Formula, Symmetry, Case, Method, Result, measured
Sr2ZrNbO6, No. 25, -, DFT (PBEsol), density 5.587 g/cm3; average nearest-neighbor distance ⟨dNN⟩ 2.191 Å; lattice parameter a 4.072 Å; length of lattice vector b 8.162 Å; c 4.072 Å; mean Nb-site bond distance (CN = 5) 2.021 Å, -
ZrN (zirconium mononitride), No. 194, -, DFT (PBE), density 7.207 g/cm3; average nearest-neighbor distance ⟨dNN⟩ 2.299 Å; lattice parameter a 3.193 Å; c 5.493 Å; mean Zr-site bond distance (CN = 6) 2.299 Å, "ZrN (NaCl type, Fm-3m): density 7.349 g/cm³ (X-ray density)"
ZnSiO3 (zinc metasilicate), No. 12, -, PBE+D3(BJ), "density 4.555 g/cm3; average nearest-neighbor distance ⟨dNN⟩ 1.787 Å; lattice parameter a 14.54 Å; length of lattice vector b 2.774 Å; c 5.238 Å; ∠(a, c) of the conventional cell 102.6 degrees", ZnSiO3 (amorphous): density 3.86 g/cm³ (glass)
Li2SbNbS6, R-3, -, DFT (PBEsol), density 3.619 g/cm3; average nearest-neighbor distance ⟨dNN⟩ 2.436 Å; lattice parameter a 6.275 Å; c 16.99 Å; mean Sb-site bond distance (CN = 6) 2.535 Å, -
TiW3, No. 166, -, DFT (PBEsol), density 15.97 g/cm3; average nearest-neighbor distance ⟨dNN⟩ 2.718 Å; lattice parameter a 8.863 Å; c 2.747 Å; mean W-site bond distance (CN = 8) 2.725 Å, -
Ta3WC2, No. 164, P-3m1 order with 12% unlike pairs, DFT (r2SCAN), density 15.41 g/cm3; average nearest-neighbor distance ⟨dNN⟩ 2.175 Å; lattice parameter a 3.100 Å; c 19.44 Å, -
CsAuO, No. 63, -, DFT (PBEsol), density 6.453 g/cm3; average nearest-neighbor distance ⟨dNN⟩ 2.331 Å; lattice parameter a 5.797 Å; c 5.809 Å; mean Au-site bond distance (CN = 2) 2.015 Å, "CsAuO (tetragonal, KAgO type, I-4): density 7.26 g/cm³ (directly measured density)"
PbSi4Ge5, No. 160, -, DFT (PBEsol), density 4.935 g/cm3; average nearest-neighbor distance ⟨dNN⟩ 2.424 Å; lattice parameter a 3.997 Å; c 49.82 Å; mean Pb-site bond distance (CN = 4) 2.649 Å, -
TaZr2TiSi8, Amm2, -, DFT (r2SCAN), density 5.639 g/cm3; average nearest-neighbor distance ⟨dNN⟩ 2.531 Å; lattice parameter a 7.255 Å; length of lattice vector b 3.604 Å; c 14.32 Å; mean Ta-site bond distance (CN = 10) 2.707 Å, -
In6SiS, P-6m2, -, DFT (PBE), density 5.042 g/cm3; average nearest-neighbor distance ⟨dNN⟩ 2.719 Å; lattice parameter a 4.842 Å; c 12.15 Å; mean Si-site bond distance (CN = 2) 2.710 Å, -
delta-cesium tin triiodide, -, -, DFT (PBEsol), density 4.906 g/cm3; average nearest-neighbor distance ⟨dNN⟩ 3.244 Å; lattice parameter a 10.39 Å; length of lattice vector b 4.690 Å; c 17.57 Å; mean Sn-site bond distance (CN = 6) 3.180 Å, "a = 10.35, b = 4.763, c = 17.684 Å (300 K, X-ray diffraction, on the paper's own axes)"
ferroelectric LiNbO3, R3c, started as R3c, DFT (PBEsol), density 4.673 g/cm3; average nearest-neighbor distance ⟨dNN⟩ 1.917 Å; lattice parameter a 5.133 Å; c 13.81 Å; minimum pair distance r_min around Nb sites 1.884 Å, "density 4.7 g/cm³ (single crystal, Li-deficient), a = 5.147, c = 13.856 Å (298 K, stoichiometric composition, X-ray diffraction)"
HfTaN2, No. 187, -, DFT (PBEsol), density 14.82 g/cm3; average nearest-neighbor distance ⟨dNN⟩ 2.205 Å; lattice parameter a 3.016 Å; c 5.509 Å; mean Ta-site bond distance (CN = 6) 2.190 Å, -
Nb2Te, P-3m1, -, DFT-LDA, density 8.982 g/cm3; average nearest-neighbor distance ⟨dNN⟩ 2.785 Å; lattice parameter a 3.276 Å; c 18.71 Å; average distance from the Nb site to its first coordination shell 2.780 Å, -
Al2TeSe, No. 160, -, PBE+D3(BJ), density 3.951 g/cm3; average nearest-neighbor distance ⟨dNN⟩ 2.549 Å; lattice parameter a 3.902 Å; mean Al-site bond distance (CN = 4) 2.565 Å, -
Li4GeSiSe6, No. 8, -, DFT (PBE), "density 3.467 g/cm3; average nearest-neighbor distance ⟨dNN⟩ 2.388 Å; lattice parameter a 7.184 Å; length of lattice vector b 12.35 Å; c 6.505 Å; ∠(a, c) of the conventional cell 90.36 degrees", -